Computed values

## Al<sub>2</sub>PAs (space group C2/m, No. 12)
PET-OMAD-S (machine-learned potential) results
formation energy: -0.24 eV/atom

## TiHfTaGe6 (space group P2)
DFT (PBEsol) results
remark: without LO-TO splitting
highest zone-center phonon: 278 cm-1

## BaSnO<sub>2</sub> (space group Pmmn, No. 59)
r2SCAN+D3(BJ) results
remark: doubtful
electron effective mass: 0.95 m_e

## Sc3As2S (space group P-3m1), +2.4% biaxial strain in the (0001) plane
DFT (PBEsol) results
volume: 19.4 Å³/atom

## TaIrSi (space group F-43m, No. 216), (001) biaxial strain, ε = -1.5%
TPSS results
calculated smallest direct gap: 1.290 eV

## ZrMo2Si6 (space group C222)
DFT (PBEsol) results
remark: doubtful: the average over energy may be far from the value at the Fermi level itself, and can even change the other way
density of states within about 0.2 eV of the Fermi level: 0.293 states/eV per atom

## Au2CdSiTe4 (space group I-42m), on the lattice of Au2ZnSiTe4
DFT (PBEsol) results
calculated band gap: 0.00 eV

## Pd8TeS (space group P-4), -2.4% biaxial strain in the (001) plane
r2SCAN meta-GGA results
remark: without LO-TO splitting
highest zone-center phonon: 275 cm-1

## ZrMo3S6Te2 (space group P3m1)
rVV10 results
magnetic moment: 0.01 μB/atom

## ZrPd<sub>2</sub>Zn (space group I4/mmm, No. 139)
r2SCAN+SOC results
volume: 16.0 Å³/atom

## Bi2InSbTe6 (space group Cm)
HSE06+D3(BJ) results
calculated band gap: 0.68 eV

## YCo<sub>2</sub>NiB (space group P4/mmm, No. 123), in the YRh<sub>2</sub>NiB lattice
r2SCAN+SOC results
magnetic moment: 0.57 μB/atom

## SrSnN<sub>2</sub> (space group I-42d, No. 122)
SOGGA results
remark: without LO-TO splitting
highest zone-center phonon: 658 cm-1

## YZrAl<sub>6</sub> (space group P-6m2, No. 187)
r2SCAN+SOC results
volume: 18.2 Å³/atom

## OsHBr<sub>6</sub> (space group C2/m, No. 12)
r2SCAN+SOC results
largest spin moment on one atom: 1.743 μB
largest orbital moment on one atom, in size: 0.024 μB

## ilmenite-type LN
vdW-DF3-opt1 results
volume: 11.0 Å³/atom
lab value: volume 11.26 Å³/atom (diffraction)